Computed values

We ran DFT (PBE) on Fe4CrTaGe2 (space group R-3m, #166) and found that its heat of formation is -0.1 eV/atom.

When Sr3MoO6 (space group P21/c) (no spin) is calculated with DFT (PBE), the calculated energy band gap is 2.3 eV.

When vanadium trifluoride (space group Im-3, #204) is calculated with r2SCAN meta-GGA, the heat of formation is -3.3 eV/atom. When VF3 (R-3c) is measured, the formation enthalpy is -1297 kJ/mol (298.15 K).

We ran r2SCAN meta-GGA on barium aluminum oxide (space group Imm2, #44) and found that its density ρ is 4.14 g/cm3, its E_compound − E_competing phases is -22 meV atom⁻¹ and its cohesive energy (E_coh) is 6.26 eV/atom. When BaAl2O4 (P63) is measured, the density is 3.99 g/cm³.

We ran r2SCAN meta-GGA on Ta2Co5B2P (space group P4/mbm) and found that its net spin moment is 0.6 μ_B/atom.

When NiCo4Mn (space group P-3m1, #164) is calculated with r2SCAN meta-GGA, the site magnetic moment (max.) is 3.43 μ_B, the magnetization is 2.02 T, the abs((N_↑ − N_↓)/(N_↑ + N_↓)) at E_F is 69 % and the ferromagnetic stabilization energy relative to the lowest competing magnetic order is 106.1 meV per magnetic atom.

When Be2CaO3 (space group Cmc21, #36) is calculated with r2SCAN meta-GGA, the mean atomic volume is 9 Å³ per atom.

We ran r2SCAN meta-GGA on magnesium chloride fluoride (space group P213, #198) and found that its net spin moment is 0.0 μ_B/atom.

When potassium hexafluorobismuthate(V) (space group Fm-3m, #225) is calculated with r2SCAN meta-GGA, the heat of formation is -2.4 eV/atom.

When As2SeS (space group P1, #1) is calculated with rev-vdW-DF2, the heat of formation is -0.1 eV/atom.

We ran r2SCAN+rVV10 on Au2Tl2P2Se6 (space group C2/m, #12) and found that its mean atomic volume is 26 Å³ per atom. As measured, it has a volume of 25.81 Å³/atom (175 K, diffraction).

When V2NpPoO8 (space group Imm2, #44) is calculated with r2SCAN meta-GGA, the density ρ is 6.64 g/cm3, the E_compound − E_competing phases is 74 meV atom⁻¹ and the cohesive energy (E_coh) is 5.67 eV/atom.

We ran r2SCAN+rVV10 on calcium hydride iodide (space group P4/nmm, #129) and found that its density ρ is 3.97 g/cm3, its E_compound − E_competing phases is -33 meV atom⁻¹ and its cohesive energy (E_coh) is 3.31 eV/atom. As measured, it has a density of 3.76 g/cm³ (PbFCl type).

When YbSrO2 (space group R-3m, #166) is calculated with HSE06 hybrid DFT, the calculated smallest valence-to-conduction band separation at the same k-point is 0.84 eV.

We ran r2SCAN meta-GGA on Na4SrP2 (space group R-3m) and found that its heat of formation is -0.7 eV/atom.

We ran r2SCAN+rVV10 on VCr2GaO6 (space group R3, #146) and found that its heat of formation is -2.4 eV/atom.

When Au4Tl2S3 (space group Pmmn, #59) is calculated with r2SCAN meta-GGA, the heat of formation is -0.3 eV/atom.

We ran DFT (PBE) on IrLaGe (space group P63/mmc, #194) and found that its calculated energy band gap is 0.0 eV. Measurements on IrLaGe (tI12 (LaPtSi), I41md) find a band gap of 0 eV (a metal, no gap).

We ran r2SCAN+U on Cd2Na2O3 (space group F-43m, #216) and found that its density ρ is 4.95 g/cm3.

We ran r2SCAN meta-GGA on TiNi (space group P31m) and found that its bulk modulus B_0 is 162 GPa. Experimentally, TiNi (B2, Pm-3m) has a bulk modulus of 140 GPa.

When NbSm2Na5O8 (space group P2/m, #10) is calculated with HSE06 hybrid DFT (remark: 4f levels left out), the calculated smallest valence-to-conduction band separation at the same k-point is 5.36 eV.

When caesium tungstate (space group C2, #5) is calculated with r2SCAN+rVV10, the net spin moment is 0.0 μ_B/atom.

When HfZnF6 (space group P42/m, #84) is calculated with HSE06 hybrid DFT, the calculated smallest valence-to-conduction band separation at the same k-point is 8.60 eV.

When zirconium(IV) fluoride (space group Im-3m, #229) is calculated with DFT (PBE), the density ρ is 2.78 g/cm3 and the cohesive energy (E_coh) is 5.76 eV/atom. In the lab, ZrF4 (C2/c) shows a density of 4.66 g/cm³ (X-ray) and a cohesive energy of 5.85 eV per atom (heats of formation).